r2SCAN+SOC gives PbCdSeTe (space group R3m) (remark: doubtful: it includes the strain energy of another functional's geometry) an energy of formation of -0.51 eV per atom.
PBE+D3(BJ) gives MoSSe (space group P-6m2) (-0.75% equibiaxial strain in (0001)) (remark: doubtful) a mean electron mass of 0.53 electron masses.
SevenNet-0 (machine-learned potential) predicts that SrAgMnAs2 (space group I-4m2) has a shear modulus (Hill average) of 13.83 GPa, a Young's modulus (Hill average) of 38.30 GPa, an elastic constant C11 of 85.89 GPa, an elastic constant C12 of 40.63 GPa, an elastic constant C13 of 45.30 GPa and an elastic constant C33 of 67.77 GPa.
PBEsol0 gives La2BiAlO6 (space group C2/m) a calculated band gap of 4.13 eV.
GGA-PBEsol predicts that YSc4In3N8 (space group Pm) has an energy of formation of -1.18 eV per atom.
GGA-PBE gives Cr4Ta4Si7 (space group I4/mmm) a lattice constant a of 12.98 Å and a lattice constant c of 4.909 Å.
DFT-LDA predicts that MnBi (space group P63/mmc) (+1.2% equibiaxial strain in (0001)) has a density of states within about 0.2 eV of the Fermi level of 0.620 states/eV per atom, a mean Fermi velocity of 4.615 10⁵ m/s, a spin polarisation near the Fermi level of -4.59 % and a largest spin moment on one atom of 3.272 μB. Experiment gives unstrained MnBi (NiAs type, P63/mmc) an ordered moment of 3.95 μB (for Mn, neutron diffraction).
r2SCAN meta-GGA predicts that Na2LiCrO3 (space group P42/mnm) has a calculated gap between filled and empty bands at the mesh's k-points, which can be wider than the band gap (0 if under 0.1 eV) of 0.60 eV.
GGA-PBEsol gives Zr3AlN (space group Cmcm) a density of states within about 0.2 eV of the Fermi level of 0.605 states/eV per atom.
GGA-PBEsol predicts that 4H-Ge (+3% equibiaxial strain in (0001)) has a volume of 23.9 Å³ per atom. Experimentally, unstrained Ge (Fd-3m) has a volume of 22.64 Å³/atom (298 K, diffraction).
optB88-vdW predicts that VO2 (space group Fm-3m) (at 6 GPa) has a calculated band gap of 0.00 eV. Measurements on VO2 (phase not stated) at ambient pressure find an optical gap of 0.6 eV (threshold of d-d transitions, semiconducting phase, optical absorption).
PBE0@PBE predicts that Rb2BrCl (space group P4/mmm) (at the lattice parameters of Cs2BrCl) has a calculated smallest direct gap of 5.990 eV.
GGA-PBEsol predicts that HfZrO4 (space group Pmmn) (+2% equibiaxial strain in (001)) has a mean electronic relative permittivity of 5.394 and a long-wavelength refractive index (mean over directions) of 2.322.
DFT-LDA predicts that ZnSiN2 (space group R3m) has an elastic constant C13 of 105.4 GPa, an elastic constant C33 of 395.2 GPa, an elastic constant C44 of 82.35 GPa, a Poisson's ratio (Hill average) of 0.287, a longitudinal speed of sound in a polycrystal of 8.191 km/s and a transverse speed of sound in a polycrystal of 4.474 km/s.
GGA-PBEsol gives CoNiTi2O6 (space group R3) (+1.5% axial strain along [0001] at fixed cross-section) a mean distance to the nearest neighbour of 1.909 Å, a shortest distance from Ti to its first shell of neighbours of 1.876 Å and a longest distance from Ti to its first shell of neighbours of 2.105 Å.
r2SCAN meta-GGA predicts that In2AlP2Sb (space group I-4m2) (+1.5% equibiaxial strain in (001)) has an energy relative to the unstrained cell of 3.318 meV/atom and a mean in-plane stress, positive in tension of 1.323 GPa.
PW91 gives W3ZrSe4Te4 (space group P3m1) a calculated band gap of 0.00 eV.
GGA-PBE gives SnSi3Ge4 (space group Amm2) a longest distance from Ge to its first shell of neighbours of 2.611 Å.
PW91 predicts that δ2-MoN (at 10 GPa) has a calculated band gap of 0.00 eV. Experimentally, MoN (P63mc) at ambient pressure has a band gap of 0 eV (a metal, no gap).
PET-OMat-S (machine-learned potential) gives Ta6CN2 (space group P-31m) (ordering with P-31m symmetry, 33% of pairs unlike) a transverse speed of sound in a polycrystal of 2.845 km/s and an elastic Debye temperature of 396.5 K.
GGA-PBE predicts that TiZrN2 (space group P4/mmm) (at 4 GPa) has a change in volume of -1.506 %.
MACE-MPA-0 (machine-learned potential) gives Pt2CuAl (space group P4/mmm) (+3.6% axial strain along [001] at fixed cross-section) (remark: without LO-TO splitting) a top optical phonon of 214 cm⁻¹.
GLLB-SC gives Ga3AlSb4 (space group Amm2) (at 1.5 GPa) a hole mass (harmonic mean over directions) of 0.095 m_e.
HSE06@PBE predicts that Al3GaO6 (space group Cm) (+4.5% equibiaxial strain in (010)) has a calculated band gap of 4.76 eV. When Al3GaO6 (alloy, R-3c) is measured, the band gap is 7.88 eV (film, XPS energy-loss onset).
GGA-PBEsol gives Mg8S7Se (space group P3m1) (+0.5% uniaxial deformation along [0001]) a mean electron mass of 0.24 electron masses.
HSE06@PBE predicts that beta-Ga2Se3 (-0.5% equibiaxial strain in (100)) has a calculated smallest direct gap of 1.809 eV. In experiments on unstrained Ga2Se3 (β, Cc), the band gap is 1.98 eV (300 K, electrical).
MACE-MPA-0 (machine-learned potential) predicts that Pt4PdNi3Si8 (space group Pm) (-0.8% biaxial strain in the (001) plane) has a volume of 14.0 Å³ per atom.
GGA-PBE gives Rb2InMnP2 (space group Cmce) a volume of 34.6 Å³ per atom.
PBE+D3(BJ) gives Ti2N2ClBr (space group Pmm2) (+1.5% biaxial strain in the (001) plane, other dimensions held) a lowest optical phonon at the zone centre (negative if imaginary) of 77.17 cm⁻¹.
DFT-LDA predicts that MgO (space group P63mc) has a hole mass (harmonic mean over directions) of 0.942 m_e.
DFT-LDA predicts that Li6NiCl8 (space group Fm-3m) has a largest spin moment on one atom of 1.375 μB.
PET-OMat-S (machine-learned potential) gives PbMg2Se3 (space group P-3m1) an energy of formation of -0.98 eV per atom.